{"compound": "Zr3CN2", "space_group": "P-3m1, no. 164", "method": "PET-OMat-S (machine-learned potential)", "volume [Å^3/atom]": 12}
{"compound": "strontium titanium iron oxide (Sr2TiFeO6)", "space_group": "Fm-3m, no. 225", "method": "LDA", "remark": "doubtful", "mean density of states in a window of roughly ±0.2 eV centred on EF [states/eV per atom]": 0.349, "spin polarization near the Fermi level [%]": -89.22, "largest local magnetic moment (spin contribution) [Bohr magnetons]": 1.710}
{"compound": "sodium lanthanum titanate", "space_group": "Amm2, no. 38", "system": "on the lattice of NaLaHf2O6", "method": "HSEsol", "calculated lowest direct band-gap energy E_dir [eV]": 4.331}
{"compound": "barium lead zirconium oxide (BaPbZr2O6)", "space_group": "Pmm2, no. 25", "system": "+3% uniaxial strain along [001]", "method": "vdW-DF", "remark": "doubtful", "reciprocal of the direction-averaged inverse hole effective mass [m_0]": 1.727}
{"compound": "Li2AuGa intermetallic", "space_group": "F-43m, no. 216", "method": "PBE", "mean density of states in a window of roughly ±0.2 eV centred on EF [states/eV per atom]": 0.304, "mean Fermi velocity ⟨vF⟩ [10⁵ m/s]": 10.15}
{"compound": "ordered Sc0.875Ga0.125N", "space_group": "P2/m, no. 10", "method": "HSEsol", "calculated bandgap [eV]": 1.2}
{"compound": "ordered In0.5Al0.5N", "space_group": "P3m1, no. 156", "system": "-3% uniaxial strain along [0001]", "method": "PBEsol", "a-axis lattice constant [Å]": 3.335, "c-axis lattice parameter [Å]": 5.285, "theoretical density [g/cm^3]": 5.538, "average nearest-neighbour interatomic distance [Å]": 1.942, "smallest first-neighbour distance of nitrogen [Å]": 1.848, "longest N–X distance (X = first-shell neighbor) [Å]": 2.152}
{"compound": "rock-salt SnTe", "space_group": "Fm-3m", "method": "PW91", "remark": "doubtful: so small a gap may close between the k-points", "calculated bandgap [eV]": 0.0, "expt.": "band gap = 0.3 eV (0 K)"}
{"compound": "rubidium strontium iodide (RbSrI3)", "space_group": "Pnma, no. 62", "method": "PBEsol", "theoretical density [g/cm^3]": 4.258, "average nearest-neighbour interatomic distance [Å]": 3.318, "a-axis lattice constant [Å]": 9.956, "b [Å]": 4.821, "c-axis lattice parameter [Å]": 18.00, "⟨d⟩ from the Sr site to its 6 NNs [Å]": 3.262}
{"compound": "scandium bismuthide", "space_group": "Fm-3m, no. 225", "method": "PET-OMat-S (machine-learned potential)", "G_Hill [GPa]": 26.03, "Hill Young's modulus EH [GPa]": 67.75, "elastic stiffness c11 [GPa]": 124.0, "elastic stiffness c12 [GPa]": 23.22, "elastic stiffness c44 [GPa]": 16.18}
{"compound": "ScInGa2Al2N6", "space_group": "Cm, no. 8", "method": "r2SCAN", "volume [Å^3/atom]": 12}
{"compound": "ZnNiSb2", "space_group": "P-3m1", "system": "on the lattice of AuNiSb2", "method": "LDA", "mean density of states in a window of roughly ±0.2 eV centred on EF [states/eV per atom]": 0.432, "mean Fermi velocity ⟨vF⟩ [10⁵ m/s]": 6.008}
{"compound": "Au2CuInSn4", "space_group": "Pmn21", "system": "at 0.5 GPa", "method": "SCAN", "mean density of states in a window of roughly ±0.4 eV centred on EF [states/eV per atom]": 0.377}
{"compound": "In2PO5", "space_group": "P-1, no. 2", "method": "PBEsol", "a-axis lattice constant [Å]": 5.256, "b [Å]": 6.374, "c-axis lattice parameter [Å]": 6.829, "theoretical density [g/cm^3]": 5.637, "average nearest-neighbour interatomic distance [Å]": 1.772, "smallest first-neighbour distance of oxygen [Å]": 1.535, "expt.": "a = 5.22, b = 6.322, c = 6.789 Å (crystal structure determination, on the paper's own axes)"}
{"compound": "ordered CoGe0.5Si0.5", "space_group": "P2_1, no. 4", "system": "+2.4% uniaxial strain along [001]", "method": "r2SCAN", "volume [Å^3/atom]": 11}
{"compound": "ordered In0.5Al0.25Ga0.25As", "space_group": "Pm, no. 6", "system": "+2.25% biaxial strain in the (010) plane, other dimensions held", "method": "PBE", "average nearest-neighbour interatomic distance [Å]": 2.568, "smallest first-neighbour distance of indium [Å]": 2.669, "longest In–X distance (X = first-shell neighbor) [Å]": 2.720}